Calculated properties

PET-MAD-S 1.6 (machine-learned potential) gives MgCa2F6 (I4/mmm) a C11 of 187.8 GPa, a C12 of 17.27 GPa, a C13 of 51.04 GPa, a C33 of 92.98 GPa and a C44 of -99.46 GPa.
RPA@r2SCAN predicts that zinc-blende tin carbide (F-43m) has a ΔH_mix from the Fd-3m end members C and Sn of 622.1 meV per atom.
DFT-HSE06 gives MgZr3N (Pm-3m) a DOS within ~0.2 eV of E_F of 0.363 states/eV per atom, a G_VRH of 78.56 GPa, an E_VRH of 198.0 GPa, a C11 of 238.8 GPa, a C12 of 86.94 GPa and a C44 of 80.35 GPa.
DFT-HSE06 gives PtAgSb (F-43m) a formation enthalpy of -0.25 eV/atom.
PET-OMAD-S (machine-learned potential) gives PtAu5 (P4/mmm) a volume of 16.6 Å³ per atom.
DFT-PBEsol predicts that Li2MgI4 (Cmmm) (on the lattice of Li2CdI4) (remark: without LO-TO splitting) has a highest optical phonon frequency at Γ of 293 cm-1.
DFT-HSE06 gives Hf3TiIn (Imm2) (+1% uniaxial strain along [100]) a DOS within ~0.2 eV of E_F of 0.595 states/eV per atom, an energy difference ΔE with respect to the unstrained lattice of 0.655 meV per atom and a stress along the uniaxial loading direction (positive for tension) of 0.977 GPa.
Experiment gives unstrained Cu3SbS4 (I-42m) a volume of 19.55 Å³/atom (diffraction). PET-OMat-S (machine-learned potential) predicts that Cu3SbS4 (P-43m) (-2.4% [111] uniaxial strain) has a volume of 19.7 Å³ per atom.